First-principles data

hcp Rh (space group P63/mmc) (+2.4% uniaxial strain along [11-20], other dimensions held) was studied in MEAM (force field) (remark: without LO-TO splitting), where its highest-frequency Γ mode without LO–TO splitting equals 311 1/cm.
Within DFT (PBE), cubic PtAsCu6 (space group Fm-3m, cubic) (remark: without LO-TO splitting) is found to have a highest-frequency Γ mode without LO–TO splitting of 225 1/cm.
hexagonal Mg2Bi (space group P-6m2, hexagonal) was studied in SevenNet-l3i5 (machine-learned potential) (remark: doubtful: it relaxed to a cell whose proportions differ from the given one's by over 8%; without LO-TO splitting), where its highest-frequency Γ mode without LO–TO splitting equals 165 1/cm.
Within DFT (PBEsol), cubic MgLa2S4 (space group Fd-3m, cubic) (at 1.5 GPa) (remark: without LO-TO splitting) is found to have a highest-frequency Γ mode without LO–TO splitting of 308 1/cm.
Within DFT-LDA, cubic lithium orthoantimonate (space group P-43m, cubic) (remark: without LO-TO splitting) is found to have a highest-frequency Γ mode without LO–TO splitting of 759 1/cm.
Within PET-MAD-S 1.6 (machine-learned potential), TaNbP2 (space group P3m1) (remark: without LO-TO splitting) is found to have a highest-frequency Γ mode without LO–TO splitting of 445 1/cm.
Within DFT (PBE), hexagonal NaSrP (space group P-62m, hexagonal) (-0.5% biaxial strain in the (0001) plane) (remark: without LO-TO splitting) is found to have a highest-frequency Γ mode without LO–TO splitting of 238 1/cm.
orthorhombic Cs2OsCl3Br3 (space group Fmm2, orthorhombic) was studied in MACE-MPA-0 (machine-learned potential) (remark: without LO-TO splitting), where its highest-frequency Γ mode without LO–TO splitting equals 284 1/cm.
B6P (space group R-3m) (+0.5% uniaxial strain along [0001]) was studied in DFT (PBE) (remark: without LO-TO splitting), where its highest-frequency Γ mode without LO–TO splitting equals 1035 1/cm.
PdNiGeSi (space group P21/m) was studied in PET-OMat-S (machine-learned potential) (remark: without LO-TO splitting), where its highest-frequency Γ mode without LO–TO splitting equals 341 1/cm.
wurtzite gallium mononitride (-1% biaxial strain in the (0001) plane) was studied in DFT (PBEsol) (remark: without LO-TO splitting), where its highest-frequency Γ mode without LO–TO splitting equals 686 1/cm. As measured, unstrained GaN (P63mc) has a highest zone-centre phonon of 692 cm⁻¹ (300 K, inelastic x-ray scattering).
tetragonal Cd2ZnTe3 (space group I-4m2, tetragonal) (-3% uniaxial strain along [001], other dimensions held) was studied in PET-OMAD-S+D3(BJ) (machine-learned potential) (remark: without LO-TO splitting), where its highest-frequency Γ mode without LO–TO splitting equals 197 1/cm.